Simulation summary

Ta4SnC2As in P-6m2 (+2.4% biaxial strain in the (0001) plane, other dimensions held) was studied in r²SCAN, where its mean nearest-neighbor separation equals 2.388 Å, its shortest As–X distance (X in the first shell) equals 2.688 Å and its d_max from As to its first coordination shell equals 2.688 Å.

Within PBEsol, ordered In₀.₄Ga₀.₆P in Cm, no. 8 (ε_[010] = -2.4%, uniaxial) is found to have a harmonic mean of the directional hole effective masses of 0.185 m_e, an elastic strain energy of 4.752 meV atom⁻¹ and a uniaxial tensile stress (negative in compression) of -2.844 GPa.

Within r²SCAN, CsK₂AsO₄ in I4̄2m, no. 121 (ε_[110] = -0.5%, uniaxial) is found to have a calculated minimum direct band gap of 4.219 eV.

AgSb₂F₁₂ in P1̄, no. 2 was studied in r²SCAN+D3(BJ), where its atomic volume equals 14 Å³ per atom. As measured, it has a volume of 14.65 Å³/atom (diffraction).

Sn4S4Se3Te in P3m1 was studied in rev-vdW-DF2, where its calculated VBM–CBM gap equals 0.0 eV.

Within LDA, LiScPdGe in P-43m (remark: doubtful: it includes the strain energy of another functional's geometry) is found to have an enthalpy of formation of -0.6 eV/atom.

Within HSE06, VRh7 in P-6m2 (on the lattice of VCo7) is found to have a calculated VBM–CBM gap of 0.0 eV.

Na3Ba3P2Bi in P-62m (at 3 GPa) was studied in GLLB-SC, where its harmonic mean of the directional hole effective masses equals 0.426 m_e.

Within HLE16, HfO₂ in Pca2₁, no. 29 (ε_[001] = -0.75%, uniaxial) is found to have a calculated VBM–CBM gap of 4.5 eV. In the lab, unstrained HfO2 (amorphous) shows a band gap of 5.7 eV (electron energy loss spectroscopy).

Ti₃C₂ in P3̄m1, no. 164 was studied in HSEsol+SOC, where its atomic volume equals 12 Å³ per atom.

Within PBEsol+D3, InGa2Al3As6 in R3 is found to have a calculated minimum direct band gap of 0.700 eV.

Within rev-vdW-DF2, β-SnSe (+2% axial strain along [001] at fixed cross-section) (remark: doubtful) is found to have an average electron effective mass of 0.20 m_e.